First-principles data

| compound | space group | case | experiment | method | remark | result |
|---|---|---|---|---|---|---|
| eight-layer shifted hexagonal perovskite Ba8CoNb6O24 | - | - | - | r2SCAN | the magnetic order is undecided | maximum atomic magnetic moment μ_max 2.61 Bohr magnetons; μ_0M_s 0.06 T; ferromagnetic stabilization energy relative to the lowest competing magnetic order 0.0 meV per magnetic atom |
| LiPdSb | P63/mmc | - | - | r2SCAN | - | total magnetic moment per atom 0.00 Bohr magnetons per atom |
| ZrNi2Rh (001) surface | P4/mmm | - | - | r2SCAN | - | γ_surf 2.38 J/m2 |
| NaLaTe2 | R-3m | - | - | r2SCAN | - | density 4.95 g/cc; cohesive energy 4.05 eV atom⁻¹ |
| ordered TaTe0.5S1.5 | Imm2 | - | - | r2SCAN+rVV10 | - | total magnetic moment per atom 0.00 Bohr magnetons per atom |
| BaSr2Au8Sn3 | Pnnm | - | - | r2SCAN | - | K0 72 GPa |
| Mg2Ag5In | Pbam | - | - | r2SCAN | - | density 8.03 g/cc; decomposition energy ΔEd (compound minus competing phases) 12 meV per atom; cohesive energy 2.65 eV atom⁻¹; DOS at EF 0.26 per eV per atom |
| ordered Ga0.25Al0.75As (100) surface | P-43m | - | - | the study of adsorption in HSE06 (starting from r2SCAN's structures) | - | E_ads(S) from HSE06 -0.18 eV |
| Ti8CN7 | Fm-3m | Nb in dilute solid solution | - | r2SCAN | - | enthalpy of solution of Nb -0.74 eV; solution energy of Nb referenced to its chemical potential at saturation 0.54 eV; Nb solute misfit volume ΔV 2.8 Å^3 |
| OsPt8Ga7Sn8 | F-43m | - | - | r2SCAN | - | total magnetic moment per atom 0.00 Bohr magnetons per atom |
| Sr16CrSi7O32 | P1 | - | - | r2SCAN0 | the magnetic order is undecided | maximum atomic magnetic moment μ_max 1.49 Bohr magnetons; μ_0M_s 0.03 T |
| Ag2CdSiS4 (001) surface | I-42m | - | - | r2SCAN+rVV10 | - | ionisation energy 5.26 eV |
| ZrGa | Pnma | - | - | r2SCAN | - | shear modulus G 83 GPa; Young's modulus 204 GPa |
| BiIn31N32 | Pm-3m | - | - | r2SCANh | - | computed band gap 0.72 eV |
| PtSe | P4_2/mmc | - | - | DD-RSH-CAM with spin-orbit coupling | - | computed band gap 1.04 eV |
| ordered MgTe0.75S0.25 (230) surface | Pmn2_1 | - | - | r2SCAN+rVV10 | - | γ_surf 0.48 J/m2 |
| Li3BS3 | Pnma | - | - | HSE06 | - | total magnetic moment per atom 0.00 Bohr magnetons per atom |
| Nb5W3 | P4/mmm | (104) surface | - | r2SCAN | - | work function 4.66 eV |
| Hg2BeTe3 | Cmc2_1 | - | - | the study of doping limits (r2SCAN+rVV10, against HSE06's band edges) | - | upper limit of the Fermi level under n-type doping, measured down from the CBM 0.33 eV; p-type pinning energy relative to the VBM -0.54 eV; min(n-type doping limit below CBM, p-type doping limit above VBM) -0.54 eV |
| Ga16Al16As31P | Fmm2 | - | - | r2SCANh | - | mean atomic volume 22.6 Å³/atom |
| ThAsTe | P4/nmm | - | - | r2SCAN+rVV10 | - | density 8.80 g/cc; decomposition energy ΔEd (compound minus competing phases) 12 meV per atom; cohesive energy 5.34 eV atom⁻¹; DOS at EF 0.21 per eV per atom |
| Ba17Cr12RhS36 (110) surface | P1 | - | - | r2SCAN | - | γ_surf 0.59 J/m2 |
| Ba8MgZn15O24 (110) surface | Fmm2 | - | - | r2SCAN | - | γ_surf 1.07 J/m2 |
| Sr2LaTa3O11 | Immm | - | - | the study of doping limits (r2SCAN, against HSE06's band edges) | - | upper limit of the Fermi level under n-type doping, measured down from the CBM 0.70 eV |
| monoclinic FePO4 | P21/c | - | volume = 13.69 Å³/atom (295 K, diffraction) | HSE06 | - | mean atomic volume 14.0 Å³/atom |
| Fe5Ni | Cmmm | (131) surface | - | r2SCAN | - | work function 4.79 eV |
| MnCo | P4/nmm | - | - | r2SCAN | - | formation energy from the elements -0.12 eV atom⁻¹ |
| CaSnO3 | R-3 | - | - | r2SCAN+rVV10 | - | formation energy from the elements -2.56 eV atom⁻¹ |
| BaAg2SiTe4 | I222 | - | - | the study of doping limits (r2SCAN+rVV10, against HSE06's band edges) | - | upper limit of the Fermi level under n-type doping, measured down from the CBM 0.57 eV |
| Sn7Ge16TaO48 | C2 | - | - | r2SCAN | - | mean atomic volume 13.4 Å³/atom |
| SiS2 | P21/c | - | - | G₀W₀@r2SCAN | - | computed Eg^dir (G0W0+SOC) 5.09 eV; lowest direct bandgap relative to the fundamental bandgap (one-shot GW with spin-orbit interaction) 0.22 eV |
| NiAsO3 | P1 | - | - | HSE06 (on a learned potential's structures, which DFT didn't relax again where its forces were small, with any size correction from that potential's own relaxations, and in HSE06's lattice) | here with no correction for the supercell's size | copper interstitial migration energy along the most favorable pathway (HSE06) 0.984 eV |